DFT results

* Hf₃Sc(221) surface (space group Cmcm, orthorhombic): r²SCAN work function φ 3.73 eV
* NdCu4Be (space group P-6m2), (11-22) surface: r²SCAN work function φ 3.64 eV
* ZrCoP (space group Pnma), (101) surface, no spin: r2SCAN+rVV10 work function φ 3.43 eV
* Zn₄Zr₃Mg(314) surface (space group I4/mmm, tetragonal): r²SCAN work function φ 3.82 eV
* Fe₈Mn(01-12) surface (space group R-3, rhombohedral): r²SCAN work function φ 4.21 eV
* AuIrTi₆(211) surface (space group Pm-3, cubic): r²SCAN work function φ 3.69 eV
* W5Ge3 (space group I4/mcm), (112) surface: r²SCAN work function φ 4.28 eV
* Ni₂Fe₃(01-12) surface (space group R-3m, rhombohedral): r²SCAN work function φ 4.07 eV
* Sc2Mg3Ni2 (space group Cmmm), (010) surface, no spin: r²SCAN work function φ 3.65 eV
* In₄IrBa(012) surface (space group Pmma, orthorhombic): r²SCAN work function φ 3.62 eV
* δ′-Ti₂N(101) surface (space group I4₁/amd, tetragonal): r²SCAN work function φ 2.85 eV
* Cu₂BaKTe₄(100) surface (space group I4mm, tetragonal): r2SCAN+rVV10 work function φ 4.15 eV
* LaSnO (space group P4/nmm), (100) surface: r²SCAN work function φ 2.67 eV
* Zr₇Hf(031) surface (space group Immm, orthorhombic): r²SCAN work function φ 3.79 eV
* ruarsite (RuAsS), (001) facet: r²SCAN work function φ 5.00 eV
* La3ZrO (space group Pm-3m), (111) surface: GGA-PBEsol work function φ 3.35 eV
* Bi₅Th₄Ca(010) surface (space group Immm, orthorhombic): r²SCAN work function φ 3.20 eV
* Pd(100) surface: GGA-PBEsol work function φ 5.23 eV; vs experiment: work function 5.65 eV ((100) face)
* Ir₅Ta₄(301) surface (space group I4/mmm, tetragonal): r²SCAN work function φ 4.96 eV
* Ir₃Mg₁₃(11-20) surface (space group R-3c, rhombohedral): r²SCAN work function φ 3.30 eV
* Fe₃Ta₂Ge(10-17) surface (space group R-3m, rhombohedral): r²SCAN work function φ 4.08 eV
* MnCaSb₂(103) surface (space group P4/nmm, tetragonal): r²SCAN work function φ 3.68 eV
* MoAg₂Cl₆(10-14) surface (space group R-3, rhombohedral): r2SCAN+rVV10 work function φ 6.38 eV
* ThRu2Ge2 (space group I4/mmm), (001) surface: r2SCAN+rVV10 work function φ 2.92 eV